[r²SCAN+U] MoO₄Pb₂ (space group P2₁/c, no. 14), temperature: 300 (remark: without scattering by spins): largest eigenvalue of κ_lat (r2SCAN+U, phonon BTE, T = 300 K) = 3.28 W m⁻¹ K⁻¹, average lattice thermal conductivity of the isotopically pure crystal at 300 K (BTE, r2SCAN+U) = 2.47 W m⁻¹ K⁻¹, κph,a (300 K, r2SCAN+U BTE) = 3.28 W m⁻¹ K⁻¹, b-axis κL at 300 K from the phonon BTE with r2SCAN+U = 2.07 W m⁻¹ K⁻¹, c-axis lattice thermal conductivity at 300 K from the Boltzmann transport equation with r2SCAN+U = 2.03 W m⁻¹ K⁻¹
[r²SCAN+U] paramontroseite vanadium(IV) oxide (space group Pnma, no. 62), temperature: 300 (remark: without scattering by spins): largest eigenvalue of κ_lat (r2SCAN+U, phonon BTE, T = 300 K) = 17.08 W m⁻¹ K⁻¹, average lattice thermal conductivity of the isotopically pure crystal at 300 K (BTE, r2SCAN+U) = 11.68 W m⁻¹ K⁻¹, κph,a (300 K, r2SCAN+U BTE) = 9.95 W m⁻¹ K⁻¹, b-axis κL at 300 K from the phonon BTE with r2SCAN+U = 17.08 W m⁻¹ K⁻¹, c-axis lattice thermal conductivity at 300 K from the Boltzmann transport equation with r2SCAN+U = 7.99 W m⁻¹ K⁻¹ [observed: VO2 (P21/c): thermal conductivity 3.5 W/(m K) (polycrystal, 99% dense, 295 K, laser flash)]